crystal & space group & case & functional & remark & result & observed \\
\hline
TaHf & Fd-3m, cubic & at the lattice parameters of HfW & r²SCAN & without LO-TO splitting & highest optical phonon frequency at Γ 166 cm-1 & - \\
Cu3RuY4 & P4/mmm, tetragonal & - & PET-OMat-S (machine-learned potential) & without LO-TO splitting & highest optical phonon frequency at Γ 196 cm-1 & - \\
Zn5Mg2S7 & R3m, rhombohedral & - & HSE & - & calculated energy band gap 3.4 eV & - \\
2H-copper(I) aluminate & - & external pressure of 12 GPa & WC & - & average volume per atom 9 A^3/atom & CuAlO2 (P63/mmc) at ambient pressure: volume = 9.99 Å³/atom (diffraction) \\